LDA run on nevskite (BiSe) finished: volume = 28.1 Å³/atom; vs measured: BiSe (Fm-3m): volume = 26.87 Å³/atom (diffraction)